We ran PBEsol on 2H-LiNbS$_{2}$ and found that its volume per atom is 15 Å^3/atom. Experiment gives LiNbS2 (P63/mmc) a volume of 15.49 Å³/atom (diffraction).
We ran BLYP on GeSiO4 (P21) and found that its volume per atom is 15 Å^3/atom.
When triclinic K$_{4}$Se$_{3}$S$_{3}$ (P1, no. 1) is calculated with r2SCAN+D3(BJ), the volume per atom is 28 Å^3/atom.
When tetragonal Al$_{2}$InAs$_{2}$Sb (I-4m2, no. 119) is calculated with SevenNet-l3i5 (machine-learned potential), the volume per atom is 28 Å^3/atom.
We ran MACE-MPA-0 (machine-learned potential) on Pb6S5Se (C2/m) and found that its volume per atom is 28 Å^3/atom.
When LiF (Fm-3m) is calculated with PET-OMAD-S (machine-learned potential), the volume per atom is 8 Å^3/atom. Experiment gives it a volume of 8.17 Å³/atom (diffraction).
When MgO is calculated with r2SCAN+rVV10, the volume per atom is 9 Å^3/atom. Measurements on it find a volume of 9.33 Å³/atom (298 K, diffraction).
We ran PBEsol on hexagonal RhCo (P-6m2, no. 187) and found that its volume per atom is 12 Å^3/atom.
We ran PBE on trigonal AuCuSn$_{2}$ (P-3m1, no. 164) and found that its volume per atom is 21 Å^3/atom.
When triclinic SbI$_{3}$ClF$_{7}$ (P1, no. 1) is calculated with r2SCAN+D3(BJ)-ATM, the volume per atom is 24 Å^3/atom.
When hexagonal ZrSiC$_{2}$ (P6$_{3}$mc, no. 186) is calculated with SevenNet-l3i5 (machine-learned potential), the volume per atom is 14 Å^3/atom.
We ran PBEsol on MgZn3O4 (P3m1) and found that its volume per atom is 12 Å^3/atom.
When HfPtSi2 (Pmc21) is calculated with PET-MAD-S 1.6 (machine-learned potential), the volume per atom is 16 Å^3/atom.
When alpha-quartz GeO$_{2}$ (P3$_{2}$21, no. 154) is calculated with LDA, the volume per atom is 13 Å^3/atom. In experiments on it, the volume is 13.53 Å³/atom (diffraction).
When Ti2TaNbO8 (Immm) is calculated with optB88-vdW, the volume per atom is 11 Å^3/atom.
We ran rev-vdW-DF2 on W (Im-3m) and found that its volume per atom is 16 Å^3/atom. When W (Im-3m) is measured, the volume is 15.85 Å³/atom (diffraction).